Simulation summary

| Crystal | Space group | measured | Theory | Atomic volume [Å³/atom] |
|---|---|---|---|---|
| η2-AlCu | C2/m, #12 | volume = 14.03 Å³/atom (diffraction) | MACE-MPA-0 (machine-learned potential) | 14.0 |
| In6SbAs5 | P31m | - | PBEsol | 29.2 |
| ordered ScGa0.5Al0.5Se3 | R3, #146 | - | PET-OMAD-S (machine-learned potential) | 22.3 |
| GeC2O6 | C222, #21 | - | PBE | 10.7 |
| ordered InSb0.25As0.75 | P-43m, #215 | - | PBE | 31.3 |
| Ir3RuSe8 | R-3, #148 | - | PBEsol | 17.8 |
| ordered CdTe0.5Se0.5 | P-4m2, #115 | - | PET-OMAD-S (machine-learned potential) | 31.1 |
| RuCoAl2 | P4/mmm, #123 | - | PBEsol | 12.3 |